Computed values

rev-vdW-DF2 predicts that TiSe2 [Pa-3] has a transverse acoustic velocity vT in polycrystalline form of 2.430 km s⁻¹ and a θD from the mean sound velocity of 295.3 K. In the lab, TiSe2 (hexagonal layered, charge density wave state, P-3m1) shows a Debye temperature of 244 K (ceramic, calorimetric, low-temperature heat capacity fit).
rVV10 predicts that triclinic C5H9Br4Hg2NO2 [No. 1] (remark: doubtful: the cell isn't fully relaxed) has a transverse acoustic velocity vT in polycrystalline form of 1.186 km s⁻¹ and a θD from the mean sound velocity of 161.8 K.
PBEsol predicts that tetragonal Au5PbGe [No. 123] (remark: doubtful) has a transverse acoustic velocity vT in polycrystalline form of 0.715 km s⁻¹.
r2SCAN gives cubic Rb2LiInH6 [No. 225] a transverse acoustic velocity vT in polycrystalline form of 2.435 km s⁻¹ and a θD from the mean sound velocity of 329.2 K.
r2SCAN gives MoN [Pm-3m] a transverse acoustic velocity vT in polycrystalline form of 5.074 km s⁻¹ and a θD from the mean sound velocity of 743.2 K.
PBEsol predicts that monoclinic Na2YLaO4 [No. 10] has a transverse acoustic velocity vT in polycrystalline form of 3.062 km s⁻¹ and a θD from the mean sound velocity of 412.9 K.
PET-OMAD-S (machine-learned potential) gives monoclinic Al2TaC2 [No. 12] (ordered, space group C2/m) a transverse acoustic velocity vT in polycrystalline form of 3.188 km s⁻¹ and a θD from the mean sound velocity of 467.2 K.
PBEsol predicts that Fe9Co2Ni [P4/mmm] has a transverse acoustic velocity vT in polycrystalline form of 3.421 km s⁻¹ and a θD from the mean sound velocity of 510.9 K.
MACE-MPA-0 (machine-learned potential) predicts that CaMgZn2Se4 [P1] has a transverse acoustic velocity vT in polycrystalline form of 1.687 km s⁻¹ and a θD from the mean sound velocity of 186.2 K.
PBEsol gives cubic LuLa3O [No. 221] a transverse acoustic velocity vT in polycrystalline form of 2.091 km s⁻¹ and a θD from the mean sound velocity of 233.5 K.
r2SCAN predicts that trigonal Pt2PdFe3 [No. 156] has a transverse acoustic velocity vT in polycrystalline form of 1.900 km s⁻¹ and a θD from the mean sound velocity of 265.7 K.
PBEsol predicts that monoclinic In2SSe2 [No. 9] has a transverse acoustic velocity vT in polycrystalline form of 1.656 km s⁻¹ and a θD from the mean sound velocity of 180.6 K.
PET-MAD-S 1.6 (machine-learned potential) predicts that Rb2GeBr3Cl2I [P1] has a transverse acoustic velocity vT in polycrystalline form of 1.134 km s⁻¹ and a θD from the mean sound velocity of 118.4 K.
HSE06 gives tetragonal NaBiTi2O6 [No. 99] a transverse acoustic velocity vT in polycrystalline form of 2.424 km s⁻¹ and a θD from the mean sound velocity of 343.7 K.
r2SCAN predicts that orthorhombic InAl2Sb3 [No. 44] has a transverse acoustic velocity vT in polycrystalline form of 2.471 km s⁻¹ and a θD from the mean sound velocity of 259.7 K.
MACE-MPA-0 (machine-learned potential) predicts that trigonal SrIrRhO6 [No. 162] has a transverse acoustic velocity vT in polycrystalline form of 2.170 km s⁻¹ and a θD from the mean sound velocity of 297.1 K.
PBEsol gives orthorhombic ordered AlP0.625As0.375 [No. 38] (cell parameters taken from Al8P5Sb3) a transverse acoustic velocity vT in polycrystalline form of 3.962 km s⁻¹ and a θD from the mean sound velocity of 455.0 K.
PET-MAD-S 1.6 (machine-learned potential) predicts that hexagonal ordered YAs0.5Sb0.5 [No. 187] has a transverse acoustic velocity vT in polycrystalline form of 2.853 km s⁻¹ and a θD from the mean sound velocity of 310.7 K.
r2SCAN gives monoclinic CsAlS2 [No. 15] a transverse acoustic velocity vT in polycrystalline form of 1.708 km s⁻¹ and a θD from the mean sound velocity of 180.1 K.
PBEsol predicts that monoclinic Cu2CaSiS3Se [No. 8] has a transverse acoustic velocity vT in polycrystalline form of 2.204 km s⁻¹ and a θD from the mean sound velocity of 272.5 K.
HSE06 predicts that tetragonal Ca2Rh [No. 140] has a transverse acoustic velocity vT in polycrystalline form of 2.320 km s⁻¹ and a θD from the mean sound velocity of 260.4 K.
PBEsol predicts that Pt6NiBi [P4/mmm] has a transverse acoustic velocity vT in polycrystalline form of 1.622 km s⁻¹ and a θD from the mean sound velocity of 218.3 K.
r2SCAN predicts that KLiPb2S3 [Cm] has a transverse acoustic velocity vT in polycrystalline form of 1.179 km s⁻¹ and a θD from the mean sound velocity of 124.8 K.
r2SCAN gives tetragonal Cr13CoIr2 [No. 123] (cell parameters taken from Fe13CoIr2) (remark: doubtful) a transverse acoustic velocity vT in polycrystalline form of 3.737 km s⁻¹ and a θD from the mean sound velocity of 535.7 K.